Computed values

Compound, Space group, System, observed, Method, Remark, Calculated minimum vertical band gap [eV]
zinc silicon nitride(11-20), R-3m, t_film = 8.5 Å, -, rev-vdW-DF2, -, 1.208
GeSb2Te4, R3m, "sheet, 2 layers", -, LAK, doubtful: the gap is so narrow that the bands may be crossed or inverted, 0.073
CuPt-ordered In2AsSb(11-20), R3m, t_film = 6.7 Å, "InAs0.50Sb0.50 (alloy, zinc blende, F-43m): band gap = 0.11 eV (film, 5 K, magneto-infrared transmission)", PBE, -, 0.583
W2MoS3Se3, Cm, -, -, PBE+D3(BJ), -, 1.390
ferroelectric LiTaO3, R3c, "(11-20) surface, 10.4 Å film", bulk LiTaO3 (R3c): smallest direct gap = 4.9 eV (298 K), PBE0@PBE, -, 5.973
GeSi5, P3m1, -, -, PW91, -, 1.343
In3Se2S, Cm, -, -, PBEsol+D3, -, 0.373
CdPbSSe(11-20), R3m, t_film = 4.1 Å, -, HSE06@PBE, -, 2.954
In4P3As(010), Cm, t_film = 8.4 Å, -, HSE06@PBE, -, 1.969
Cd2ZnTe3, I-4m2, -, -, PBE+D3(BJ), -, 0.809
Sc2InN3(10-10), P-3m1, t_film = 8.4 Å, -, PBE, -, 0.378
CaMg2Bi2, P-3m1, -, -, HSE06, -, 0.938
CdS, -, "(11-20) film, about 8 Å thick, with Se for the outermost S", -, HSE03, -, 2.512
CdTiCl6, C2, -, -, HSEsol, -, 3.183
BiSbS3, R3m, "two-dimensional structure, 2 ML", -, PBE0@PBE, -, 1.624
orthorhombic tridymite (SiO2), C2221, -, "SiO2 (P42/mnm): optical gap = 8.75 eV (single crystal, 290 K, optical absorption threshold)", r2SCAN+rVV10, -, 6.022
MgZnO2, I41/amd, "(001) surface, 4.3 Å film", "MgZnO2 (alloy, P63mc): band gap = 4.5 eV (film)", HSE06@PBE, -, 4.017
delafossite silver indium oxide, -, -, "smallest direct gap = 3.0 eV (3-layer polytype, powder, diffuse reflectance)", HSE06@PBE, -, 2.528
ZrGeO4, I-4m2, "(100) surface, 5.8 Å film", -, HSE06@PBE, -, 4.290
BiSbN2F2, C2/c, "two-dimensional structure, 2 ML", -, B3LYP, -, 3.351
lanthanum tantalate(010), Cmc21, t_film = 15.0 Å, -, vdW-DF-C09, -, 3.333
SrCaH4, Pmn21, "(100) surface, 3.7 Å film", -, PBE0@PBE, -, 5.407
La3LuO6(010), Cm, t_film = 7.7 Å, -, HSE06, -, 3.856
rock-salt indium nitride(001), Fm-3m, t_film = 18.6 Å, bulk InN (P63mc): band gap = 0.7 eV (approximate), r2SCAN, doubtful: the gap is so narrow that the bands may be crossed or inverted, 0.965
CuPt-ordered Ga2PAs, R3m, -, "GaP0.5As0.5 (alloy, F-43m): smallest direct gap = 2.04 eV (polycrystal, 1e+17 carriers per cm³, 300 K, electroreflectance)", HSE06@PBE, -, 1.475
SnSi5(11-20), P3m1, 4.0 Å thick hydrogen-passivated film, -, GLLB-SC, -, 3.183
Sb4Se3Te3, Pm, "two-dimensional structure, 1L", -, LDA, -, 0.598
rutile titanium dioxide(110), -, t_film = 13.0 Å, "bulk TiO2 (rutile, P42/mnm): smallest direct gap = 3.2 eV", r2SCAN+rVV10, -, 2.477
Ga3AsSb2(100), Imm2, t_film = 8.6 Å, -, HSE03, -, 1.409
zinc-blende SiGe(110), F-43m, 7.9 Å thick hydrogen-passivated film, -, r2SCAN, -, 1.479
GeSnO4, Cmmm, "(100) surface, 6.5 Å film", -, PBE, -, 1.057
ScGe2SbSe5, P3m1, "two-dimensional structure, 1L", -, LDA, -, 0.737